* CaMgMn<sub>2</sub>Ge<sub>2</sub> (P4mm): DFT (r2SCAN) formation enthalpy -0.4 eV per atom
* Li3O (P21/m): DFT (r2SCAN) formation enthalpy -1.5 eV per atom
* Na<sub>2</sub>AgSiO<sub>4</sub> (P4/nmm): hybrid DFT (HSE06) formation enthalpy -1.7 eV per atom
* SnIrO<sub>4</sub> (Cmmm): DFT (r2SCAN) formation enthalpy -1.3 eV per atom
* Sr<sub>2</sub>Lu<sub>2</sub>O<sub>5</sub> (P2<sub>1</sub>/m): DFT (r2SCAN) formation enthalpy -3.5 eV per atom
* Mg<sub>4</sub>Ru<sub>2</sub>O<sub>9</sub> (P-3c1): DFT (r2SCAN) formation enthalpy -2.1 eV per atom
* GeO2 (P21/c): hybrid DFT (HSE06) formation enthalpy -1.7 eV per atom [observed: GeO2 (P3121): formation enthalpy -550 kJ/mol (298 K, thermochemical tables)]
* Ba<sub>3</sub>Ni<sub>2</sub>SeO<sub>9</sub> (P3m1): r²SCAN+U formation enthalpy -1.9 eV per atom